Q: What does B1WC give for MgAg2SiTe4 (space group I-42m) (-1% biaxial strain in the (100) plane)?
A: The calculated minimum direct band gap is 1.411 eV.

Q: What does HSE06+D3(BJ) give for HfTiS4 (space group P-3m1)?
A: The calculated minimum direct band gap is 1.317 eV.

Task: estimate the HISS result for K2ThCu2S4 (space group C2/m) (pressure: 3 GPa).
Answer: calculated minimum direct band gap 2.243 eV
Experimentally, K2ThCu2S4 (C2/m) at ambient pressure has a band gap of 2.17 eV (optical measurement).

Q: What does r²SCAN give for Mg2SnO4 (space group P-3m1)?
A: The calculated minimum direct band gap is 2.709 eV.